Simulation summary

r²SCAN predicts that CdYbLi (space group P-6m2, hexagonal) (uniaxial [11-20] strain of -3%) (remark: 4f levels left out) has a theoretical band gap of 0.0 eV.
GW (G0W0 from PBE) predicts that rocksalt NaCl has a theoretical band gap of 8.0 eV. In experiments on it, the band gap is 8.4 eV (rocksalt, 80 K, direct, Γ15(3/2)-Γ1 interband threshold, optical absorption).
optB86b-vdW predicts that NiMn4Ta5 (space group P4/mmm, tetragonal) ((001)-plane biaxial strain: +3%, cell clamped out of plane) has a theoretical band gap of 0.0 eV.
HSE06+D3 gives Ga2Al2In2Te5Se (space group Cm, monoclinic) (uniaxial strain ∥ [010]: +4.5%, transverse dimensions constant) a theoretical band gap of 1.4 eV.
PBEsol+DMFT predicts that InMn2Ta (space group P4/mmm, tetragonal) has a theoretical band gap of 0.0 eV.
mBJ gives NbLaSr2O6 (space group C2/m, monoclinic) a theoretical band gap of 4.2 eV.
r2SCANh predicts that wurtzite ZnSe (space group P63mc, hexagonal) (uniaxial [11-20] strain of -1.5%) has a theoretical band gap of 2.4 eV. When unstrained ZnSe (wurtzite, P63mc) is measured, the band gap is 2.8 eV.
HSE06 gives Cu2ZnGeTe4 (space group I-4) a theoretical band gap of 0.6 eV.
r²SCAN predicts that Cs2RbTaS2Se2 (space group Cmm2) has a theoretical band gap of 2.9 eV.
HSE06 gives CdSnSTe (space group P21/m) (on the lattice of PbSnSTe) a theoretical band gap of 0.6 eV.
r2SCAN+rVV10 gives In4B2N5As (space group P3m1, trigonal) a theoretical band gap of 0.0 eV.
r²SCAN predicts that Al6PSb5 (space group Pmmm, orthorhombic) (external pressure of 4.5 GPa) has a theoretical band gap of 0.0 eV.
HSE06 predicts that GaCs2H4F (space group P4/mmm, tetragonal) (at the lattice parameters of Cs2AlH4F) has a theoretical band gap of 2.0 eV.
LDA predicts that Pb2SeBr2 (space group R-3m, rhombohedral) has a theoretical band gap of 1.2 eV.
SCAN+rVV10 predicts that CBr4 (space group I-42m, tetragonal) (external pressure of 2 GPa) has a theoretical band gap of 2.6 eV.
HSE06+D3 predicts that Sb2AsS2 (space group C2/m, monoclinic) (+1.5% biaxial strain parallel to (001)) has a theoretical band gap of 0.6 eV.
HISS gives Ta2Zr3Hf3N2 (space group Fmmm, orthorhombic) (at the lattice parameters of Zr3Ti3Ta2N2) a theoretical band gap of 0.0 eV.
HSE06 predicts that MnMoV3Ti3 (space group R-3, rhombohedral) has a theoretical band gap of 0.0 eV.
HSE06 gives Cu4AgIr3 (space group Cm, monoclinic) (-0.5% biaxial strain parallel to (001)) a theoretical band gap of 0.0 eV.
rMS-RPBEl predicts that InRh2Mn (space group P4/mmm, tetragonal) (-1% biaxial strain parallel to (001)) has a theoretical band gap of 0.0 eV.
PBE0@PBE predicts that HfSn3O8 (space group Cmmm) (-0.75% biaxial strain in the (100) plane) has a theoretical band gap of 4.5 eV.
M06 predicts that HfMg2GeO6 (space group R3, rhombohedral) (ordering with R3 symmetry, 46% of pairs unlike) has a theoretical band gap of 6.8 eV.
HISS predicts that ZnTa3N (space group Cmcm, orthorhombic) has a theoretical band gap of 0.0 eV.
HSE06 gives ZnGaF5 (space group Immm) (+3% uniaxial strain along [100]) a theoretical band gap of 6.3 eV.
PBEsol gives Pd5MnCo6Fe4 (space group P-1, triclinic) a theoretical band gap of 0.0 eV.
evGW@r2SCAN predicts that Li2CdTe2 (space group P21/m) (at 1.5 GPa) has a theoretical band gap of 2.1 eV.
GW (G0W0 from r2SCAN) predicts that TiZrO4 (space group P-421m, tetragonal) (uniaxial [001] strain of -1%) has a theoretical band gap of 3.9 eV. Measurements on unstrained TiZrO4 (alloy, Pbcn) find a band gap of 3.65 eV (diffuse reflectance at room temperature).
PBEsol predicts that Ir4Fe (space group C2/m, monoclinic) ((001)-plane biaxial strain: -3%, cell clamped out of plane) has a theoretical band gap of 0.0 eV.
PBEsol predicts that SnInCu (space group R3m, rhombohedral) has a theoretical band gap of 0.0 eV.
LDA predicts that AlPt2Hf (space group Fm-3m, cubic) has a theoretical band gap of 0.0 eV.
optB88-vdW predicts that SnSr2I6 (space group R-3m, rhombohedral) (external pressure of 3 GPa) has a theoretical band gap of 1.8 eV.
HSE06 gives MnPbLi2Cl6 (space group P-1, triclinic) (magnetic ordering: 120° spiral) a theoretical band gap of 4.6 eV.